Calculated properties

1. SnPbGeSi3N8 (No. 6), under biaxial strain of +1% in the (001) plane: GGA-PBE a-axis length 8.064 angstrom, cell length b 3.160 angstrom, lattice constant c 8.097 angstrom, density ρ 5.397 g/cm³, ⟨d_NN⟩ 1.815 angstrom, minimum first-shell distance around Pb 2.080 angstrom
2. Ga3Sn (No. 8): BLYP cell volume per atom 26.5 Å^3/atom
3. HfAgSn (No. 189): GGA-PBEsol C33 133.6 GPa, C44 61.13 GPa, Poisson's ratio (Voigt–Reuss–Hill average) 0.368, v_L (polycrystal) 3.808 km s⁻¹, polycrystalline shear wave velocity 1.738 km s⁻¹, Debye temperature from elastic wave velocities 214.5 K
4. PbLaSn2O6 (No. 155): r²SCAN mean density of states in a window of roughly ±0.2 eV centred on E_F 0.135 states/eV per atom
5. Ge5Si (No. 44), under biaxial strain of +0.5% in the (001) plane: r²SCAN0 theoretical minimum direct energy gap 2.010 eV
6. V2HfTa2C5 (No. 71), under biaxial strain of -1.6% in the (010) plane: GGA-PBEsol (remark: doubtful: the k-mesh, or the interpolation on it, may be too coarse) mean density of states in a window of roughly ±0.2 eV centred on E_F 0.372 states/eV per atom
7. O3-NaScO2, under biaxial strain of +1.5% in the (0001) plane: rev-vdW-DF2 cell volume per atom 12.0 Å^3/atom; vs expt.: unstrained NaScO2 (R-3m): volume 11.77 Å³/atom (diffraction)
8. MgCdZn2O4 (No. 156): WC (remark: doubtful: it includes the strain energy of another functional's geometry) enthalpy of formation -1.66 eV/atom
9. TaSi2C3 (No. 8): optB88-vdW cell volume per atom 12.5 Å^3/atom
10. Y2Pt2BiSb (No. 160): PET-OMat-S (machine-learned potential) Voigt–Reuss–Hill shear modulus 46.95 GPa, Hill Young's modulus E_H 120.8 GPa, C11 158.1 GPa, C12 63.10 GPa, C13 60.98 GPa, C33 160.4 GPa
11. pyrargyrite silver thioantimonite, under biaxial strain of +1.2% in the (0001) plane: DFT-LDA (remark: doubtful: the gap is so narrow that the bands may be inverted) CBM effective mass 0.43 m₀
12. MoReS2Se2 (No. 156): PET-OMat-S (machine-learned potential) (remark: doubtful: it includes the strain energy of another functional's geometry) enthalpy of formation -0.48 eV/atom